Computed values

Crystal, Symmetry, expt., Method, Remark, Formation enthalpy [eV per atom]
VZrCN, No. 160, -, MS1, -, -0.96
LiZnN, No. 160, "LiZnN (F-43m): formation enthalpy = -137 kJ/mol (powder, high-temperature oxide melt drop solution calorimetry)", PET-OMat-S (machine-learned potential), -, -0.19
Mn5Cu, No. 65, -, vdW-DF, doubtful: it includes the strain energy of another functional's geometry, 0.23
FeNi2Cu, P4/mmm, -, LDA, doubtful: it includes the strain energy of another functional's geometry, 0.02
BaPt, No. 194, -, r2SCAN, -, -0.90
W2CoIrNi2Si6, No. 42, -, HSE06, -, -0.16
MgAg2PbS4, P-42m, -, r2SCAN, -, -0.53
Ga4SnAs2Se, No. 121, -, optB86b-vdW, doubtful: it includes the strain energy of another functional's geometry, -0.25
SiAsS, No. 2, -, r2SCAN+D3(BJ), -, -0.40
LuNi4Ga, No. 216, -, HSE06, -, -0.36
PbCu2SiSe2Te2, C2, -, PBEsol, -, -0.16
CaSc2ZrO6, No. 148, -, BLYP, -, -3.63
BaP2, No. 141, -, HSE06, -, -0.75
Nb3RuCN2, No. 44, -, r2SCAN, -, -0.67
HgZnSSe, Cm, -, PET-OMat-S (machine-learned potential), -, -0.43
Zn2Cu3Ge, No. 166, -, LDA, -, 0.04
In3Tl3AlAs7, No. 160, -, BEEF-vdW, doubtful: it includes the strain energy of another functional's geometry, -0.04
CsK2TlCl4, No. 10, -, LDA, -, -1.84
AuBiO2, No. 12, -, r2SCAN+D4, -, -0.80
RbCsSc2S4, P-6m2, -, rSCAN, doubtful: it includes the strain energy of another functional's geometry, -1.99
BaGa4Zn3, No. 123, -, vdW-DF-C09, -, -0.28
Rb5NaO2Te, P4/mmm, -, HSE06, -, -0.98
HfNiCuIn, No. 216, -, HSE06, doubtful: it includes the strain energy of another functional's geometry, -0.36
NiAu2Zn3, No. 123, -, LDA, doubtful: it includes the strain energy of another functional's geometry, -0.23